Computed values

* GeO₆SrTe [#149], compare: elements: DFT (LDA) volume in the local-density approximation 13.06 Å3/atom, E_f (LDA) -2.126 eV atom⁻¹; vs experiment: volume = 13.34 Å³/atom (diffraction)
* Hg2Cd [I4/mmm], compare: elements: DFT (LDA) volume in the local-density approximation 21.38 Å3/atom, E_f (LDA) -0.018 eV atom⁻¹
* Na3BP2 [P21/c], compare: mixture: DFT (LDA) volume in the local-density approximation 21.35 Å3/atom, E_f (LDA) -0.299 eV atom⁻¹; vs experiment: volume = 23.12 Å³/atom (diffraction)
* FeN₂Zr₄ [#63], compare: mixture: DFT (LDA) volume in the local-density approximation 14.26 Å3/atom, E_f (LDA) -1.326 eV atom⁻¹, maximum local magnetic moment (LDA) 0.00 μ_B
* BCo₃O₅ ludwigite, compare: mixture: DFT (LDA) volume in the local-density approximation 8.26 Å3/atom, E_f (LDA) -1.488 eV atom⁻¹, maximum local magnetic moment (LDA) 1.55 μ_B; vs experiment: volume = 9.47 Å³/atom (diffraction)